DFT results

r²SCAN predicts that the (012) facet of orthorhombic MgSiAsP (#24) has a valence band maximum below the vacuum level of 5.42 eV.
PBEsol gives hexagonal Ni2SbTe (#187) a D_calc of 8.81 g/cm3, a ΔE vs. competing phases of 13 meV/atom and a Fermi-level density of states of 0.61 per eV per atom.
HSE06 predicts that FeTa2O6 (P42/mnm) has a theoretical band gap E_g of 2.49 eV.
r²SCAN predicts that tetragonal Gd2CoOs3Ge4 (#115) (remark: with spin-orbit coupling) has a ΔE vs. competing phases of 32 meV/atom.
r²SCAN+U predicts that MnAsO3 (Pnma) has a maximum local moment m_max of 4.10 μ_B, a volume magnetization μ_0M of 0.00 T and a magnetic energy difference ΔE = E_other − E_FM (lowest-energy other order) of -6 meV per magnetic atom.
r²SCAN gives orthorhombic Cs2TiS3 (#63) a net magnetization of 0.00 μB/atom.
r²SCAN gives the (21-31) facet of rhombohedral Y6VO12 (#148) a valence band maximum below the vacuum level of 5.89 eV.
r²SCAN predicts that monoclinic Mg2BN2Cl (#15) has a shear modulus μ of 28 GPa and an elastic modulus of 75 GPa.
the RPA on formation and cohesion (on r²SCAN's orbitals) predicts that IrGa2 (Cmcm) has a RPA cohesive energy of 4.73 eV atom⁻¹ and an ACFDT-RPA formation energy of -0.501 eV atom⁻¹.
r²SCAN gives rhombohedral FeCo6 (#148) a shear modulus μ of 82 GPa and an elastic modulus of 218 GPa.
r²SCAN predicts that Sr6Rh5O15 (R32) has an E_f of -2.00 eV atom⁻¹.
PBEsol+DMFT at 600 K with a fixed double counting predicts that orthorhombic Co3Al2Sn2 (#71) has a magnetic-ion contribution to the states at the poorer edge of the DMFT gap (0 if there is no gap or a wide band sets it) of 0.00 %.
r²SCAN predicts that orthorhombic Mn3Ir5 (#65) has a mean atomic volume of 13.8 Å³ per atom.
r²SCAN gives orthorhombic ZrTi2O (#65) an E_f of -1.56 eV atom⁻¹.
r²SCAN gives Na2Te (Fm-3m) a net magnetization of 0.00 μB/atom.
r²SCAN gives hexagonal Gd5Pt3 (#193) a D_calc of 11.46 g/cm3, a ΔE vs. competing phases of 38 meV/atom, an atomisation energy per atom of 5.62 eV atom⁻¹ and a Fermi-level density of states of 0.78 per eV per atom.
r²SCAN predicts that the (100) facet of orthorhombic CaTi2SnO6 (#38) has a γ_surf of 0.96 J/m^2.
r²SCAN predicts that BaCoSi2 (Pmmn) has a D_calc of 5.18 g/cm3, a ΔE vs. competing phases of 44 meV/atom, an atomisation energy per atom of 4.49 eV atom⁻¹ and a Fermi-level density of states of 0.59 per eV per atom.
HSE06 predicts that monoclinic InGa2AlO6 (#15) has a bulk modulus calculated with the HSE06 hybrid functional of 181.4 GPa, a shear modulus (HSE06) of 80 GPa and a Young's modulus E from the HSE06 hybrid functional of 210 GPa.
r²SCAN predicts that RaSiN2 (Cmce) has a bulk modulus K of 95 GPa.
AFQMC on the volume (with the RPA's size correction and r²SCAN's curve) gives B6As (R-3m) an AFQMC bulk modulus of 195.4 GPa and an AFQMC atomic volume of 9.21 Å³ per atom. When it is measured, the bulk modulus is 150 GPa (powder, 300 K, synchrotron X-ray diffraction in a diamond anvil cell).
r²SCAN gives orthorhombic Co2Ga (#63) a net magnetization of 1.01 μB/atom.
r²SCAN+U predicts that tetragonal MgTi2O4 (#88) has an E_f of -3.13 eV atom⁻¹.
r²SCAN predicts that orthorhombic FeCoSi (#62) has a net magnetization of 1.01 μB/atom.
r²SCAN+DMFT at 600 K with a fixed double counting, paramagnetic predicts that CaCu5-type YFe5 has a gap in the paramagnetic DMFT spectral function of 0.0 eV, a highest DMFT-calculated instantaneous local moment along the quantization axis of 2.24 μ_B and a largest long-lived local moment along one axis in paramagnetic DMFT of 1.55 μ_B.
r²SCAN gives hexagonal Mg2RuGa3 (#194) a D_calc of 6.01 g/cm3, a ΔE vs. competing phases of 48 meV/atom, an atomisation energy per atom of 3.33 eV atom⁻¹ and a Fermi-level density of states of 0.49 per eV per atom.
HSE06 predicts that Ti2SnO6 (P21/c) has a theoretical band gap E_g of 3.34 eV.
r²SCAN predicts that V2AlC MAX phase has a D_calc of 4.95 g/cm3, a ΔE vs. competing phases of -43 meV/atom, an atomisation energy per atom of 5.73 eV atom⁻¹ and a Fermi-level density of states of 0.59 per eV per atom. In the lab, it shows a density of 4.81 g/cm³ (polycrystal).
r²SCAN predicts that orthorhombic Sc3RuC4 (#71) has a mean atomic volume of 11.5 Å³ per atom. In experiments on it, the volume is 11.51 Å³/atom (293 K, diffraction).
r²SCAN predicts that the (211) facet of cubic WTc2Si (#225) has a work function Φ of 4.40 eV.
HSE06 predicts that tetragonal AuGaI4 (#82) has a theoretical band gap E_g of 2.70 eV.
r²SCAN+U predicts that perovskite FeTiO3 has a D_calc of 4.97 g/cm3 and a ΔE vs. competing phases of 63 meV/atom. Experimentally, FeTiO3 (ilmenite, R-3) has a density of 4.5 g/cm³.